Computed values

Cd₄FeOSe₄ (I4̄) by r²SCAN => spin polarization ratio near the Fermi energy -95.14 %, maximum site-projected spin moment 3.437 μ_B
Al (I4/mmm), Au substituting for Al, 1 in 36 by HSE06 (remark: doubtful: it includes the strain energy of another functional's geometry) => substitutional energy -0.51 eV
AlZrSe (P4/nmm) by r²SCAN => cell parameter a 4.479 Å, lattice parameter c 6.189 Å, crystal density 5.274 g/cm3, average nearest-neighbor distance 2.603 Å, average distance d_avg from Se to the 9 nearest atoms 2.969 Å
TaRh₂Al, thin film exposing the (110) face, about 10 Å thick, with In for the outermost Al by N12 (remark: doubtful) => density of states N(E) averaged over approximately EF ± 0.2 eV 0.713 states/eV per atom
NiBF₅ (C2/c), oxygen dopant on a fluorine site (OF) (site 1 of 3), 1 in 20 by RS-DDH (remark: not the ground state) => theoretical maximum bandgap in the neighbourhood of the Fermi energy 5.772 eV, theoretical E_gap (HOMO-LUMO) 5.772 eV, net spin magnetization integrated over the cell 9 μ_B, maximum site-projected spin moment 1.827 μ_B
CaRu₂O₆ (P3̄1m), (112̄0) slab, 5.2 Å film by r²SCAN => surface energy σ 0.73 J m-2
AsP₅ (Cm) by PET-MAD-S 1.6+D3(BJ) (machine-learned potential) => volume 20.3 Å^3/atom
SrRhPdP₂ (I4̄m2), indium dopant on a palladium site (InPd), 1 in 5 by r²SCAN => cell parameter a 4.216 Å, lattice parameter c 9.948 Å, average distance from the impurity site to the 4 nearest atoms 2.597 Å, relative change in volume per atom 3.716 %
HgSn₃SbAs (P2₁/m), (010) slab, 4.1 Å film by r²SCAN (remark: doubtful) => density of states N(E) averaged over approximately EF ± 0.2 eV 0.253 states/eV per atom
BSi₂P (I4̄2d), (110) slab, 15.8 Å film by r²SCAN => surface energy σ 1.90 J m-2
WTi2O6, (10-10) film, about 13 Å thick (on the ordered crystal's own axes), with Mo for the outermost Ti by HISS => maximum site-projected spin moment 1.315 μ_B
beta-KP₂BiSe₆, tin dopant on a bismuth site (SnBi), 1 in 4 by r2SCAN+rVV10 => net spin magnetization integrated over the cell 1 μ_B, maximum site-projected spin moment 0.157 μ_B
Ge₅Si (P2/m), neutral interstitial silicon (Siᵢ), 72-atom cell by r²SCAN => maximum host-atom displacement Δr_max 0.107 Å
NbNiGe (Pnma), (100) surface, 12.5 Å film by r²SCAN => average nearest-neighbor distance 2.437 Å, z_max − z_min of the slab's atomic positions 12.22 Å, minimum atomic pair distance r_min 2.281 Å
CuWO4 (P21/c) by HSE06 (remark: not the ground state) => theoretical band gap 2.14 eV; vs measured: CuWO4 (triclinic, wolframite-related, P-1): band gap 2.3 eV (300 K, optical absorption)
ilmenite nickel(II) titanate (R3̄) by mTASK => maximum site-projected spin moment 1.723 μ_B; vs measured: ordered moment 2.3 μB (for Ni, neutron diffraction)
SrAg₂In₅, thin film exposing the (010) face, about 12 Å thick (on the ordered crystal's own axes) by PBEsol => cell parameter a 4.410 Å, unit-cell parameter b 10.90 Å, average nearest-neighbor distance 2.868 Å, geometric thickness (center to center of the outermost atoms) 11.36 Å
Ag2CdSnSSe3 (Cm), Fe substituting for Sn, 1 in 4 by PBEsol+U (remark: doubtful: the moment doesn't fit the electron count, so bands are partly filled on this k-mesh) => net spin magnetization integrated over the cell 4.139 μ_B, maximum site-projected spin moment 3.870 μ_B
YCuSi (Pmmm), neutral copper vacancy (VCu), 24-atom cell, from the pure elements by r²SCAN (remark: doubtful: it includes the strain energy of another functional's geometry) => formation enthalpy 1.39 eV
V₃W₂Mo₃ (Immm) by PET-OMAD-S (machine-learned potential) => formation energy per atom -0.10 eV per atom
CsCl-type LuCd (Pm-3m), (110) surface, 7.7 Å film by r2SCAN+SOC => density of states N(E) averaged over approximately EF ± 0.2 eV 0.865 states/eV per atom
Au₆In (P4/mmm), cadmium dopant on an indium site (CdIn), 1 in 4 by SevenNet-0 (machine-learned potential) => substitutional energy -0.02 eV
Ga₆N₅As (Cm), neutral nitrogen vacancy (VN) (site 4 of 5), 24-atom cell by v2-sregTM => density of states N(E) averaged over approximately EF ± 0.4 eV 0.163 states/eV per atom
Te2As2Se, sheet by LDA => conduction band minimum below the vacuum level 4.28 eV
LaYSc₂O₆ (Pmn2₁) by HISS+SOC => electron effective mass m* 2.07 m₀
Ti₄In₃, thin film exposing the (0001) face, about 12 Å thick ({0001} on the underlying hexagonal axes) by PBEsol => density of states N(E) averaged over approximately EF ± 0.2 eV 1.329 states/eV per atom
AgZn₇Ga₄ (P3̄m1), neutral zinc vacancy (VZn) (site 2 of 4), 48-atom cell by HSE06 => density of states N(E) averaged over approximately EF ± 0.4 eV 0.292 states/eV per atom
MgZrRh (P4/nmm) by PET-OMAD-S (machine-learned potential) => formation energy per atom -0.52 eV per atom
Pb4MgTe2SSe2 (I4mm) by SCAN+rVV10 (remark: doubtful: it includes the strain energy of another functional's geometry) => Pb₄MgS₃Se₂–Pb₄MgTe₃Se₂ mixing energy (I4mm endmembers as reference) 32.75 meV atom⁻¹
Zr₅Ge₃ (P6₃/mcm), tin dopant on a germanium site (SnGe), 1 in 12 by optB88-vdW => density of states N(E) averaged over approximately EF ± 0.4 eV 0.560 states/eV per atom
HfNi₂Ru₄Zn (Amm2) by HSE06 => density of states N(E) averaged over approximately EF ± 0.4 eV 0.629 states/eV per atom, Hill-averaged shear modulus GH 76.72 GPa, E_Hill 205.5 GPa, frequency of the highest optical mode at Γ in the computed cell 249.2 cm-1, Hill-averaged Poisson ratio 0.340, polycrystalline longitudinal sound velocity 5.197 km s⁻¹
WReSSe₃ (Pmn2₁) by rVV10 => wavenumber of the lowest-lying optical phonon at the Brillouin zone centre (negative if imaginary) 18.91 cm-1